At the PET-OMat-S (machine-learned potential) level, a LuNi2B2C(100) slab in I4/mmm, No. 139 (6.9 Å film) shows a specific surface energy of 2.12 J m⁻².
Experiment gives CaTl (Pm-3m) a = 3.847 Å (diffraction). At the DFT-r2SCAN level, B2 CaTl shows a lattice constant a of 3.858 Å.
At the DFT-PBE level, an AgCdSb(110) slab in F-43m, No. 216 (11.6 Å film) shows a N(E) within ~0.2 eV of E_F of 0.366 states/eV per atom.
At the DFT-HSE06 level, the (11-20) surface of Sn3SSeTe in P3m1 (4.2 Å film) shows an ionization energy of 5.09 eV.
At the PBE+U level, the point defect F_O in TiO2 in Fd-3m, No. 227 (1 in 16) (remark: doubtful) shows a total magnetization of the cell of 0.001 μB and a highest spin moment of any atom of 0.000 μB.
According to DFT (LDA), InSbSe3 in R3m, No. 160 has a hole conductivity effective mass (directional harmonic mean) of 0.346 m_e.
According to PBE+D3, Sn2SiGeO8 in I-4, No. 82 (remark: doubtful: it includes the strain energy of another functional's geometry) has an E_form of -1.76 eV per atom.
According to DFT-PBE, the point defect P_C in Re2C in P63/mmc, No. 194 (1 in 8) has a N(E) within ~0.4 eV of E_F of 0.284 states/eV per atom.
At the DFT-r2SCAN level, a PdAuSn8(010) slab in C222, No. 21 (5.8 Å film) shows a specific surface energy of 0.32 J m⁻².
In experiments on AlP (F-43m), the band gap is 2.45 eV (zincblende, 298 K, indirect). At the HSE06@PBE level, zinc blende AlP in F-43m, No. 216 shows a calculated bandgap of 2.31 eV.
At the DFT-PBEsol level, a neutral Pt vacancy in BaPtAs in P213 (24-atom cell) shows an average outward displacement of the defect's nearest neighbors of -0.019 Å and a maximum atomic displacement in the host lattice of 0.070 Å.
According to DFT-PBEsol, a Re2N(10-10) slab in P63/mmc, No. 194 (9.8 Å film) has a work function of 5.35 eV.
At the DFT-HSE06 level, HfZrS4 in P21/m, No. 11 shows a calculated smallest direct gap of 1.745 eV.
At the DFT-r2SCAN level, Na3InCo2O6 in C2/m, No. 12 (remark: doubtful: it includes the strain energy of another functional's geometry) shows an energy of mixing ΔE_mix (reference states: NaCoO2 and NaInO2, both in space group R-3m) of 64.79 meV atom⁻¹.
According to PET-OMat-S (machine-learned potential), HfTa2NbC4 in C2/m, No. 12 has a minimum optical phonon frequency ω_min at the Γ point (imaginary modes negative) of 105.5 cm^-1.
Experimentally, LiHg (Pm-3m) has a = 3.294 Å (CsCl type (B2)). According to DFT-r2SCAN, CsCl-type LiHg in Pm-3m, No. 221 has a lattice constant a of 3.293 Å.